Calculated properties

We ran DFT-r2SCAN on tetragonal Hf4AlP (No. 124) and found that its lattice constant a is 6.536 Å, its lattice constant c is 5.290 Å, its density is 11.34 g/cm³, its mean distance to the nearest neighbour is 2.706 Å and its shortest distance between two atoms is 2.645 Å.
When vanadium substituting for Nb (site 1 of 3) in trigonal Nb10Ga6C (No. 162) (1 in every 30 substituted) is calculated with DFT-r2SCAN, the lattice constant a is 7.733 Å, the lattice constant c is 5.247 Å, the mean distance from the doped site to its 8 nearest neighbours is 2.633 Å and the change in volume per atom is -0.703 %.
We ran DFT-r2SCAN on enargite-type copper(I) tetrathiophosphate and found that its lattice constant a is 7.216 Å, its lattice constant b is 6.287 Å and its lattice constant c is 6.036 Å. As measured, it has a = 7.282, b = 6.339, c = 6.075 Å (diffraction, on the paper's own axes).
When tetragonal PtNi8 (No. 139) is calculated with DFT-r2SCAN, the lattice constant a is 7.522 Å, the lattice constant c is 3.546 Å, the density is 11.00 g/cm³, the mean distance to the nearest neighbour is 2.447 Å and the shortest distance between two atoms is 2.435 Å.
We ran DFT-r2SCAN on tetragonal Pt3CuAl2 (No. 123) and found that its lattice constant a is 2.848 Å and its lattice constant c is 10.36 Å.
When Ga substituting for Hg (Ga_Hg) (4-fold site) in triclinic Cs2H2Hg3OI8 (No. 1) (1 in every 6 substituted) is calculated with DFT-r2SCAN (remark: doubtful), the lattice constant a is 7.500 Å, the lattice constant b is 7.831 Å, the lattice constant c is 11.68 Å and the change in volume per atom is -1.079 %.
When TiPd7 (I4/mmm) is calculated with DFT-r2SCAN, the lattice constant a is 3.902 Å, the lattice constant c is 15.61 Å, the density is 11.08 g/cm³, the mean distance to the nearest neighbour is 2.724 Å and the shortest distance between two atoms is 2.712 Å.
We ran DFT-r2SCAN on C substituting for B (C_B) in tetragonal Sc2Rh4Pt2B (No. 139) (1 in every 4 substituted) and found that its lattice constant a is 5.691 Å, its lattice constant c is 7.958 Å, its mean distance from the doped site to its 6 nearest neighbours is 2.037 Å and its change in volume per atom is -0.183 %.
When tetragonal FeNi6 (No. 139) is calculated with DFT-PBEsol, the lattice constant a is 2.453 Å and the lattice constant c is 24.40 Å.
When Zn substituting for Al (Zn_Al) (site 4 of 4) in tetragonal IrCu2Al9 (No. 123) (1 in every 36 substituted) is calculated with DFT-r2SCAN, the lattice constant a is 3.870 Å, the lattice constant c is 11.62 Å, the mean distance from the doped site to its 12 nearest neighbours is 2.739 Å and the change in volume per atom is -0.251 %.
We ran DFT-r2SCAN on rhombohedral Pt3Ag2 (No. 166) and found that its lattice constant a is 2.782 Å and its lattice constant c is 35.49 Å.
When Sb substituting for Si (Sb_Si) in monoclinic LaAuZn2Si (No. 5) (1 in every 5 substituted) is calculated with DFT-r2SCAN, the lattice constant a is 6.094 Å, the lattice constant b is 10.72 Å, the lattice constant c is 4.290 Å, the mean distance from the doped site to its 5 nearest neighbours is 2.786 Å and the change in volume per atom is 2.730 %.